Computed values

[HSE06] FePO₄-II (remark: not the ground state): maximum spin magnetic moment on a single atom = 4.279 Bohr magnetons; vs expt.: FePO4 (Pnma): ordered moment 4.15 μB (for Fe, at 2 K, by neutron diffraction, on a powder)
[r2SCAN] InNi₃F₇ [Imma]: maximum spin magnetic moment on a single atom = 1.760 Bohr magnetons
[PBE+U] BaNiCr₃O₈ [R3̄m]: maximum spin magnetic moment on a single atom = 2.210 Bohr magnetons
[vdW-DF2] Sr₃Ni₂O₅ [Immm], (100) in-plane biaxial strain of -2.4%: maximum spin magnetic moment on a single atom = 0.350 Bohr magnetons, strain energy per atom = 13.77 meV per atom, mean in-plane stress σ∥ (positive = tensile) = -6.648 GPa
[PBE+U] CuFeV₄O₁₂ [C2]: maximum spin magnetic moment on a single atom = 4.310 Bohr magnetons
[PBEsol] 4H-SrMnO3 [P63/mmc], +0.8% uniaxial strain along [1-100] (remark: not the ground state): maximum spin magnetic moment on a single atom = 2.639 Bohr magnetons, strain energy per atom = 0.404 meV per atom, uniaxial tensile stress (negative in compression) = 1.616 GPa; vs expt.: unstrained SrMnO3 (cubic, Pm-3m): ordered moment 2.6 μB (for Mn, 77 K)
[PBEsol] murashkoite (FeP): maximum spin magnetic moment on a single atom = 0.695 Bohr magnetons; vs expt.: ordered moment 0.4 μB (orthorhombic MnP-type, for Fe, neutron powder diffraction)
[PBE+U] GdPtTl [Pnma]: maximum spin magnetic moment on a single atom = 6.940 Bohr magnetons
[PBE+U] Sr2CuFeF9 [P21]: maximum spin magnetic moment on a single atom = 4.400 Bohr magnetons
[RPBE] La₂FeAlO₆ [P4/mmm], under an applied pressure of 1.5 GPa (remark: doubtful): maximum spin magnetic moment on a single atom = 2.474 Bohr magnetons
[mBJ] NaFeSe₂ [C222₁]: maximum spin magnetic moment on a single atom = 3.399 Bohr magnetons
[revPBE] PbVSe₃ [Pm3̄m] (remark: not the ground state; doubtful): maximum spin magnetic moment on a single atom = 1.308 Bohr magnetons
[r2SCAN] Sr₂VSi₂O₈ [P4bm]: maximum spin magnetic moment on a single atom = 1.020 Bohr magnetons
[PBE] CrF₃ [R3̄c], (0001) in-plane biaxial strain of +2.4%: maximum spin magnetic moment on a single atom = 2.835 Bohr magnetons; vs expt.: unstrained CrF3 (rhombohedral VF3 type, R-3c): ordered moment 3 μB (for Cr, neutron diffraction)
[PBE+U] Na2CaV2O7 [I4/mmm]: maximum spin magnetic moment on a single atom = 0.000 Bohr magnetons
[r2SCAN] V₄TlMn₃O₁₂ [Im3̄]: maximum spin magnetic moment on a single atom = 4.230 Bohr magnetons
[PBE+U] RbV₃O₈ [P2₁/m]: maximum spin magnetic moment on a single atom = 0.000 Bohr magnetons
[PBE] MnI₂, sheet, uniaxial strain of +2% parallel to the shortest primitive vector, no Poisson relaxation: maximum spin magnetic moment on a single atom = 4.213 Bohr magnetons
[r2SCAN] Li₆V₂O₇ [C2/m]: maximum spin magnetic moment on a single atom = 0.940 Bohr magnetons
[PBE+U] Cu₄V₃MnO₈ [R3̄m]: maximum spin magnetic moment on a single atom = 4.440 Bohr magnetons
[rev-vdW-DF2] MnBr₂ [C2/m], under an applied pressure of 0.5 GPa: maximum spin magnetic moment on a single atom = 4.362 Bohr magnetons; vs expt.: MnBr2 (CdI2 type, P-3m1) at ambient pressure: ordered moment 5 μB (for Mn)
[r2SCAN] colquiriite-type LiCaCrF₆: maximum spin magnetic moment on a single atom = 2.870 Bohr magnetons
[PBE] MgNiO2 [C2/m], -0.75% biaxial strain in the (001) plane (remark: doubtful): maximum spin magnetic moment on a single atom = 1.445 Bohr magnetons, strain energy per atom = 1.133 meV per atom, mean in-plane stress σ∥ (positive = tensile) = -2.655 GPa
[PBE] MnZnO₂ [Cm]: maximum spin magnetic moment on a single atom = 4.616 Bohr magnetons
[r2SCAN] Ag₂CrI₆O₁₈ [R3̄]: maximum spin magnetic moment on a single atom = 2.110 Bohr magnetons
[PBE+U] NaLaVO4 [P4/nmm]: maximum spin magnetic moment on a single atom = 0.980 Bohr magnetons
[PBE] CoF₂ [P4₂/mnm] (remark: not the ground state): maximum spin magnetic moment on a single atom = 2.746 Bohr magnetons; vs expt.: ordered moment 2.57 μB (rutile, powder, for Co, neutron diffraction)
[PBE] Mn3HgTe4 [P-43m], at 2 GPa: maximum spin magnetic moment on a single atom = 4.869 Bohr magnetons
[PBE+U] BiSbNi₂O₆ [R3]: maximum spin magnetic moment on a single atom = 1.780 Bohr magnetons
[PBE+U] CuFeSiO₄ [Pnma]: maximum spin magnetic moment on a single atom = 3.740 Bohr magnetons
[r2SCAN] RbFeF₄ [P4/mmm], (001) in-plane biaxial strain of +3% (remark: doubtful: the result may have an error that comes from the set-up or the analysis): maximum spin magnetic moment on a single atom = 3.925 Bohr magnetons
[PBEsol] CoCuRh₄O₈ [F4̄3m]: maximum spin magnetic moment on a single atom = 2.385 Bohr magnetons